Computed values

Al3 Cu1 Sc3 Si2 [No. 189], (11-21) slab
functional: the study of adsorption in HSE06 (starting from r²SCAN's structures)
adsorption energy of CH3 by HSE06: -0.14 eV

Al3 Ca3 O14 Sb1 Si2 [No. 150], (11-21) slab
functional: r2SCAN
remark: may be polar
surface energy: 1.4 J/m²

TbTe3 [Cmcm]
functional: rev-vdW-DF2
remark: 4f levels left out
calculated band gap: 0.0 eV

Ti2WRe [Fm-3m]
functional: r2SCAN
volume: 15 Å³ per atom

monoclinic Lu4Al2O9
functional: HSE06
volume: 13 Å³ per atom

N16 Zr15 [No. 2], Fe in an interstitial position
functional: r2SCAN
binding energy of one added Fe atom: -0.82 eV
volume that one added Fe atom takes up: -0.2 Å³
change of the cell's net moment with one Fe atom added: 3.84 μB

Ga1 Li1 O2 [No. 33]
functional: r²SCAN+rVV10
electrons' distance to the next band at their edge: 3.45 eV
holes' least distance to the next band, among the states near their edge: 0.01 eV
hole mass in the lightest direction: 0.91 mₑ
hole mass in the heaviest direction: 4.19 mₑ
distance from the holes' edge to the other spin's: 0.00 eV
holes' distance to the next band at their edge: 0.09 eV

Ge2 O7 Y2 [No. 14]
functional: r²SCAN+rVV10
density: 4.79 g/cm³
energy above competing phases: 91 meV/atom
cohesive energy: 6.18 eV/atom

cubic Ti2C
functional: r2SCAN
mean surface energy of the equilibrium shape: 2.19 J/m²
share of the equilibrium shape on its main form of face: 69 %
flatness of the equilibrium shape: 1
elongation of the equilibrium shape: 1
sphericity of the equilibrium shape: 0.90
formation energy of a 5 nm particle: -0.504 eV per atom

sillenite-type Bi12GeO20
functional: HSE06
calculated least direct gap: 4.03 eV
calculated band gap with spin-orbit coupling: 3.35 eV
density: 9.04 g/cm³
energy above competing phases: -5 meV/atom
experiment: band gap = 3.25 eV (optical), density = 9230 kg/m³ (cubic, single crystal)

Ca7 Cr1 O88 Ta32 [No. 5]
functional: r2SCAN
density: 7.59 g/cm³
energy above competing phases: 7 meV/atom
cohesive energy: 7.26 eV/atom

Zn2TiO4 [P4322]
functional: DD-r²SCANH with spin-orbit coupling
excess of the least direct gap over the band gap by DD-r2SCANH: 0.00 eV

double perovskite Ba2MnMoO6, (331) slab
functional: r²SCAN+U
remark: may be polar
surface energy: 1.1 J/m²

Ge10 Sc11 [No. 139], H in an interstitial position
functional: r2SCAN
binding energy of one added H atom: -0.14 eV
volume that one added H atom takes up: 3.2 Å³
change of the cell's net moment with one H atom added: 0.00 μB

Ruddlesden-Popper Sr3Mo2O7, (001) slab
functional: RPBE
remark: on (001), nearest to O and Sr
barrier to splitting gaseous H2 in RPBE: 0.24 eV
transition-state energy for splitting H2 in RPBE: 0.24 eV

Al1 Nb4 Sb2 [No. 140], (110) slab
functional: r2SCAN
work function: 4.9 eV

C2 N1 Ti6 [No. 12]
functional: r2SCAN
energy of formation: -1.0 eV per atom

ordered Cd0.25Zn0.75Se [No. 215]
functional: an optimally tuned hybrid with spin-orbit coupling
calculated band gap: 2.5 eV
experiment: Cd0.25Zn0.75Se (alloy, F-43m): band gap = 2.46 eV (film, 15 K, photoluminescence)

Ag16In15SbSe16S16 [C2], (100) surface
functional: r2SCAN
surface energy: 0.6 J/m²

Cu2 Si1 Te3 [No. 9]
functional: HSE06
net moment: 0.0 μB per atom

Mn1 O6 Sc3 [No. 148]
functional: r2SCAN
volume: 12 Å³ per atom

Be4 Ru1 Zn1 [No. 216]
functional: r2SCAN
density: 5.90 g/cm³
energy above competing phases: 83 meV/atom
cohesive energy: 4.03 eV/atom
states at Fermi level: 0.57 per eV per atom

delafossite CuScO2 [No. 166]
functional: r2SCAN
energy of formation: -2.6 eV per atom

In1 Ir1 Li2 [No. 216]
functional: r2SCAN
bulk modulus: 91 GPa

Hf1 N6 Sc8 [No. 148]
functional: r²SCAN+rVV10
bulk modulus: 138 GPa

Ni3 Pt2 [No. 65]
functional: r2SCAN
volume: 13 Å³ per atom

Zr5Al2C3 [R-3m]
functional: r2SCAN
volume: 17 Å³ per atom

Ag1 Ga1 Se3 Zn1 [No. 20]
functional: DD-r²SCANH with spin-orbit coupling
excess of the least direct gap over the band gap by DD-r2SCANH: 0.00 eV

S3 Ti1 [No. 11], neutral missing S atom, S-rich
functional: r²SCAN+rVV10
defect formation energy: 0.4 eV

Ag1 Ga1 Se4 Zn2 [No. 121]
functional: G0W0@r²SCAN (with r²SCAN's spin-orbit coupling added)
calculated least direct gap by G0W0 with spin-orbit coupling: 1.91 eV
calculated excess of the least direct gap over the band gap by G0W0 with spin-orbit coupling: 0.00 eV

Bi3 S4 [No. 166]
functional: r²SCAN+D4
net moment: 0.0 μB per atom

NbN [Fm-3m], no spin
functional: r2SCAN
density: 8.27 g/cm³
cohesive energy: 6.72 eV/atom
states at Fermi level: 0.427 per eV per atom
experiment: NbN (B1 (NaCl), Fm-3m): density = 8.43 g/cm³; NbN (NaCl type, Fm-3m): cohesive energy = 7.49 eV per atom